Calculated properties

PBEsol run on potassium lithium telluride KLiTe (space group P4/nmm) finished: length of lattice vector a = 4.777 Å, c = 7.654 Å, D_calc = 3.301 g/cm^3, mean NN distance = 3.058 Å, mean separation ⟨d⟩ between tellurium and its 4 closest neighbors = 2.834 Å; vs experiment: a = 4.839, c = 7.717 Å (diffraction)
PBEsol run on ruthenium cobalt silicide RuCoSi2 (space group P4/mmm) finished: length of lattice vector a = 2.875 Å, c = 5.524 Å, D_calc = 7.864 g/cm^3, mean NN distance = 2.433 Å